Calculated properties

| compound | symmetry | case | functional | remark | result | observed |
|---|---|---|---|---|---|---|
| Mg2SiTe4 | I-42m | - | WC | - | Poisson's ratio (Hill average) 0.350; longitudinal speed of sound in a polycrystal 3.041 km/s; transverse speed of sound in a polycrystal 1.462 km/s; elastic Debye temperature 152.5 K | - |
| MgCu2SiS2TeSe | Cc | - | r²SCAN | - | volume 21.8 Å³ per atom | - |
| HfSe6Sn2 | R-3, rhombohedral | -2% biaxial strain in the (0001) plane | HSE06+D3 | - | computed smallest direct gap 1.396 eV; energy relative to the unstrained cell 8.912 meV/atom; mean in-plane stress, positive in tension -2.695 GPa | - |
| InAl4Sb5 | Imm2 | - | PET-OMat-S (machine-learned potential) | - | formation energy -0.13 eV per atom | - |
| Ga2SbP | Pmc21 | - | DD-r²SCANH | - | computed band gap 0.89 eV | - |
| Zr6IrCo | I4/mmm | on the lattice of Ti6IrCo | r²SCAN | - | density of states within about 0.2 eV of the Fermi level 0.782 states/eV per atom | - |
| Ni3AuC | Pm-3m | - | GGA-PBEsol | - | volume 10.9 Å³ per atom | - |
| PdW4 | Fmmm, orthorhombic | - | EAM (force field) | - | bulk modulus 269 GPa | - |
| WRhCoCu | F-43m | - | HSE | - | volume 13.2 Å³ per atom | - |
| Li3NpO4 | Fmmm, orthorhombic | - | GGA-PBEsol | - | bulk modulus 95 GPa | - |
| ScB4As5 | I-4 | - | r²SCAN | - | formation energy -0.02 eV per atom | - |
| Co2B | Fddd | - | OFR2 | doubtful: it includes the strain energy of another functional's geometry | formation energy -0.26 eV per atom | - |
| ordered Zr0.5Ti0.5O2 | P-42_1m, tetragonal | +2% uniaxial strain along [001], other dimensions held | rigid-ion Morse (force field) | - | energy relative to the unstrained cell 6.822 meV/atom; uniaxial stress, positive in tension 9.187 GPa | - |
| Co2Cu7 | P-31m, trigonal | on the lattice of Co2Pt7 | DFT-LDA | - | magnetic moment 0.38 μB per atom | - |
| Co8Nb | I4/mmm, tetragonal | on the lattice of MnCo8 | PBEsol+DMFT | - | largest lasting moment of a d shell in the paramagnet 0.560 μB; largest instantaneous moment of a d shell 1.734 μB; mass enhancement of the quasiparticles 1.905 | - |
| Cu3Ti2 | Cmcm, orthorhombic | +1.5% shear strain between [001] and [100] | EAM (force field) | doubtful: it relaxed to a cell whose proportions differ from the given one's by over 8% | energy relative to the unstrained cell 0.791 meV/atom; shear stress 1.199 GPa | - |
| Ir3NiPt2 | C2/m, monoclinic | - | MACE-MPA-0 (machine-learned potential) | - | bulk modulus 307 GPa | - |
| FHZn | Pmn2_1, orthorhombic | on the lattice of MgHF | TASK | - | electron effective mass 0.35 electron masses | - |
| C15 ZrCo2 | Fd-3m | - | GGA-PBEsol | - | lowest optical phonon at the zone centre (negative if imaginary) 105.4 cm⁻¹ | - |
| CdI3 | C2, monoclinic | +0.8% biaxial strain in the (100) plane | DD-r²SCANH | - | computed smallest direct gap 3.564 eV; median energy of the optical transitions 7.325 eV | - |
| Al5PtTi4 | P4/m, tetragonal | - | PET-OMat-S (machine-learned potential) | - | lowest optical phonon at the zone centre (negative if imaginary) 64.69 cm⁻¹ | - |
| Ti6C5S | C2/m | at 6 GPa | r²SCAN | - | volume 10.7 Å³ per atom | - |
| MgNbFeAl | F-43m | on the lattice of MgNbRuAl | HSE | - | magnetic moment 0.00 μB per atom | - |
| BiIn2Te | R-3m, rhombohedral | - | r²SCAN+D4 | - | volume 30.0 Å³ per atom | - |
| AlGaS2Te | Pmm2, orthorhombic | +1.5% shear strain between [100] and [001] | HSE | doubtful | electron effective mass 0.49 electron masses | - |
| Fe5Ni6Pt | Immm, orthorhombic | - | GGA-PBEsol | - | formation energy -0.08 eV per atom | - |
| CdNi2Se5Zn2 | I-4m2, tetragonal | - | PET-OMat-S (machine-learned potential) | - | lowest optical phonon at the zone centre (negative if imaginary) 36.66 cm⁻¹ | - |
| In2S3 | Cc | -4.5% uniaxial strain along [010] | r²SCAN | - | volume 26.3 Å³ per atom | unstrained In2S3 (R-3c): volume 21.83 Å³/atom (diffraction) |
| Zn3STe2 | C222 | - | HSE | - | formation energy -0.50 eV per atom | - |
| Al2As2GaP | Imm2, orthorhombic | - | PBE0@PBE | - | computed band gap 2.74 eV | - |
| Se2Ta | R-3m, rhombohedral | - | DFT-LDA | - | density of states within about 0.2 eV of the Fermi level 0.566 states/eV per atom; mean Fermi velocity 4.783 10⁵ m/s | - |
| CCo2MgRu | P4/mmm, tetragonal | +1.5% biaxial strain in the (001) plane | GGA-PBEsol | - | volume 11.6 Å³ per atom | - |